Simulation summary

V3Bi2 [R-3m] by PET-MAD-S 1.6 (machine-learned potential) -> formation energy per atom 0.1 eV atom⁻¹
ordered Sn0.25Ge0.75O2 [P2] by DFT (PBEsol) -> D_calc 6.494 g/cc, average distance from each atom to its closest neighbor 1.886 Å, unit-cell edge length a 4.444 Å, b lattice parameter 5.444 Å, c 4.912 Å, lattice angle β of the conventional cell 91.37 deg
InGa2N3 [P63mc] by DFT (PBE) -> calculated width of the largest electronic gap close to EF 0.453 eV, calculated energy separation between the highest filled and lowest empty states 0.453 eV
InGaAlAs3 [P3m1], (11-20) face, 4.1 Å slab by DFT (PBE) -> CBM depth below vacuum 3.5 eV
ordered Ge0.75Si0.25 [R-3m], Al_Si center, site fraction 1/8 by DFT (PBE) -> substitution energy 0.4 eV
ordered Zr0.5Ti0.5N [R-3m], B_N center (next to 3 Ti and 3 Zr), site fraction 1/16 by MACE-MPA-0 (machine-learned potential) -> substitution energy 1.9 eV
ordered Ge1.5Si1.5N4 [R3], Ga_Si center, site fraction 1/6 by SevenNet-0 (machine-learned potential) -> substitution energy 2.5 eV
AgCuAs2S2 [Pmn21], (100) face, 5.8 Å slab by DFT (PBE) -> ionisation energy 5.0 eV
orthorhombic tridymite (silicon(IV) oxide) [C2221], (110) face, 4.4 Å slab by HSE06@PBE -> calculated bandgap 7.3 eV; vs experiment: bulk SiO2 (phase not stated): band gap = 8.95 eV
ordered Ba0.25Sr0.75F2 [C2/m] by DFT (PBEsol) -> Hill-averaged shear modulus GH 31.10 GPa, polycrystalline Young's modulus (Hill) 81.21 GPa, ν_VRH 0.305
ordered InSe0.5S0.5 [Cm], two-dimensional crystal, 1-layer-thick film by PBEsol+D3(BJ) (remark: doubtful) -> ionisation energy 6.1 eV
ordered In0.25Ga0.75Se [P3m1], neutral V_Ga center (site 1 of 3), 32-atom supercell by PBE+D3(BJ) -> avg. 1NN radial relaxation around the defect (+ outward, − inward) -0.437 Å, largest displacement of a host atom 0.850 Å
Ti2ZrSSe5 [P3m1], neutral S vacancy, 36-atom cell by DFT-LDA -> density of states N(E) averaged over approximately EF ± 0.4 eV 0.376 states/eV per atom
monoclinic hafnium(IV) oxide [P21/c], neutral F_i center, pure-element reservoirs, 24-atom supercell by DFT (PBE) -> E_f 0.4 eV
CsAsF6 (caesium hexafluoroarsenate) [R-3], (11-20) face, 11.1 Å slab by MS2 -> CBM depth below vacuum 3.3 eV
rock-salt ZrC [Fm-3m] by DFT (r2SCAN) -> volume per atom 13 Å³/atom; vs experiment: volume = 12.98 Å³/atom (298 K, diffraction)
ordered Ga0.2Al0.8P [Cm], C_P center (site 3 of 5), site fraction 1/15 by PW91 -> calculated width of the largest electronic gap close to EF 1.419 eV, calculated energy separation between the highest filled and lowest empty states 0.000 eV
Ag [Fm-3m], (001) surface, 6.2 Å film by EAM (force field) -> surface energy per unit area 0.7 J m⁻²; vs experiment: Ag (Fm-3m): mean surface energy = 1.1 J/m²
HfNbS4 [P-3m1] by r2SCAN+rVV10 -> density of states N(E) averaged over approximately EF ± 0.4 eV 0.329 states/eV per atom
Ag2PdO2 [Immm], (010) surface, 4.6 Å film by DFT (PBE) -> electron work function 5.0 eV
CuPt-ordered InGaP2 [R3m], (11-20) surface, 6.0 Å film by PBEsol+D3(BJ) (remark: doubtful: it includes the strain energy of another functional's geometry) -> surface energy per unit area 1.0 J m⁻²
AgIn [C2/m], (100) face, 12.2 Å slab by vdW-DF-C09 -> electron work function 4.0 eV
MnFeNi2 [Pmmm] by MEAM (force field) (remark: not the ground state) -> Hill-averaged shear modulus GH 69.28 GPa, polycrystalline Young's modulus (Hill) 183.4 GPa
diamond-cubic Ge [Fd-3m], Si substituting for Ge, 1 in 32 by optB86b-vdW -> density of states N(E) averaged over approximately EF ± 0.4 eV 0.034 states/eV per atom
2H-tungsten(IV) selenide [P63/mmc], neutral V_W center, 24-atom supercell by PBE+D3(BJ) (remark: doubtful: the moment doesn't fit the electron count, so bands are partly filled on this k-mesh) -> total spin magnetic moment of the cell 0.750 μ_B, highest spin magnetic moment among all atomic sites 0.105 μ_B
AlBP2, two-dimensional crystal by SCAN -> ionisation energy 5.5 eV
norsethite BaMgC2O6 [R-3m] by DFT-LDA (remark: doubtful: it includes the strain energy of another functional's geometry) -> formation energy per atom -2.5 eV atom⁻¹; vs experiment: formation enthalpy = -2.437 eV/atom (powder, 298.15 K, temperature dependence of the solubility product)
2H-WSSe [P63mc] by r2SCAN+D3(BJ) -> unit-cell edge length a 3.233 Å, c 12.71 Å, D_calc 8.514 g/cc, average distance from each atom to its closest neighbor 2.449 Å, average interlayer distance d 6.356 Å
ordered Mg0.375Zn0.625S [Pm] by DFT-LDA -> unit-cell edge length a 6.632 Å, b lattice parameter 3.821 Å, c 12.53 Å, D_calc 3.433 g/cc, average distance from each atom to its closest neighbor 2.318 Å, lattice angle β of the conventional cell 90.01 deg
Zn6S5Se [P3m1], Cl_S center (site 3 of 5), site fraction 1/20 by DFT (PBE) -> unit-cell edge length a 3.905 Å, c 19.14 Å, doped-site bond distance d_avg, averaged over the 4 nearest neighbours 2.580 Å, change in cell volume per atom 1.694 %
TaW2MoS8 [Pmm2], Fe_Mo center, site fraction 1/4 by PBE+D3(BJ) -> density of states N(E) averaged over approximately EF ± 0.4 eV 0.313 states/eV per atom, spin polarisation near the Fermi level 12.82 %, total spin magnetic moment of the cell 1.112 μ_B, highest spin magnetic moment among all atomic sites 0.804 μ_B
MgCd4S4Te [I-4m2], (100) face, 8.6 Å slab by LAK (remark: doubtful: it includes the strain energy of another functional's geometry) -> surface energy per unit area 0.5 J m⁻²